formula; space group; case; method; result; measured
tetragonal Au1 O2 Sc1; P4mm; -; DFT-PBE; "density of states N(E) averaged over approximately EF ± 0.2 eV 0.371 states/eV per atom; Fermi velocity averaged over the Fermi surface 2.167 10⁵ m/s"; -
monoclinic Lu1 O9 Ta3; P2_1/m; -1.5% isotropic strain within the (100) plane; DFT (r2SCAN); "lattice parameter a 5.259 Å; lattice constant b 7.310 Å; unit-cell parameter c 8.106 Å; calculated density 9.193 g cm⁻³; average nearest-neighbor distance ⟨dNN⟩ 1.954 Å; shortest bond length from Lu to its first coordination sphere 2.284 Å"; -
fluorite-type nickel disilicide; -; uniaxial [001] strain of +3%; GFN1-xTB (tight binding); mean atomic volume 15.0 Å3/atom; unstrained NiSi2 (Fm-3m): volume 13.17 Å³/atom (diffraction)
orthorhombic Al1 B1 N1 P1; Pmc2_1; -; DFT-PBE; ΔEf -0.59 eV atom⁻¹; -